First-principles data

| Compound | Space group | Case | Method | Remark | Result | lab value |
|---|---|---|---|---|---|---|
| ZrHfO4 | I41md | conduction electrons | r²SCAN with spin–orbit coupling | - | thermoelectric power at 900 K and a carrier density of 1e+18 cm⁻³ -832 μV K⁻¹; thermoelectric power at 900 K and a carrier density of 1e+19 cm⁻³ -634 μV K⁻¹; thermoelectric power at 900 K and a carrier density of 1e+20 cm⁻³ -436 μV K⁻¹; thermoelectric power at 900 K and a carrier density of 1e+21 cm⁻³ -240 μV K⁻¹ | - |
| C4H4Li2O6 | Cc | - | r²SCAN+rVV10 | - | cell volume per atom 8.9 Å^3/atom | volume 9.27 Å³/atom (120 K, diffraction) |
| IrTiScO6 | P-31c | - | DFT (r2SCAN) | has imaginary modes; without LO-TO splitting | highest optical phonon frequency at Γ 718 cm⁻¹ | - |
| AlCuTeS | I212121 | conduction electrons | r²SCAN with spin–orbit coupling | - | (S²σ/τ)_max at T = 600 K subject to abs(S) ≥ 100 μV/K 5.5 ×10¹⁰ W/(m K² s); (S²σ/τ)_max at T = 900 K subject to abs(S) ≥ 100 μV/K 11 ×10¹⁰ W/(m K² s) | - |
| Ti2SrBaN4 | P4mm | conduction electrons | r²SCAN with spin–orbit coupling | The undoped crystal's own electrons and holes change the coefficient by 10 μV/K or more up to 10¹⁸ per cm³ at 900 K, and the second set's often at heavier doping and lower temperature too. Those values hang on the gap, and on giving electrons and holes the same relaxation time. r2SCAN usually makes a gap too narrow. HSE06 gives these bands a gap of 1.83 eV | maximum PF/τ at room temperature 7.1 ×10¹⁰ W/(m K² s); maximum PF/τ at 600 K 13 ×10¹⁰ W/(m K² s); maximum PF/τ at 900 K 19 ×10¹⁰ W/(m K² s) | - |
| ThK2SeS2 | C2/m | - | r²SCAN+rVV10 | - | average on-site harmonic force constant for potassium 39 N/m; average on-site harmonic force constant for thorium 184 N/m; average on-site harmonic force constant for selenium 86 N/m; average on-site harmonic force constant for sulfur 84 N/m | - |
| PdCaF4 | I4/mcm | - | DFT (r2SCAN) | - | root-mean-square displacement of calcium along the c axis at 298 K 0.089 Å; √⟨u_⊥c²⟩ of Ca at 298 K 0.085 Å; root-mean-square displacement of palladium along the c axis at 298 K 0.072 Å; √⟨u_⊥c²⟩ of Pd at 298 K 0.081 Å; root-mean-square displacement of fluorine along the c axis at 298 K 0.101 Å; √⟨u_⊥c²⟩ of F at 298 K 0.104 Å | - |
| GaSm3O6 | Cmc21 | - | DFT (r2SCAN) | - | highest longitudinal piezoelectric constant e 0.25 C m⁻²; largest longitudinal piezoelectric charge coefficient 2.6 pC/N; maximum shear piezoelectric charge constant 6.4 pC/N; abs(dh) 0.5 pC/N; maximum longitudinal g coefficient 20.8 mV m/N; max. coupling kt² 0.2 % | - |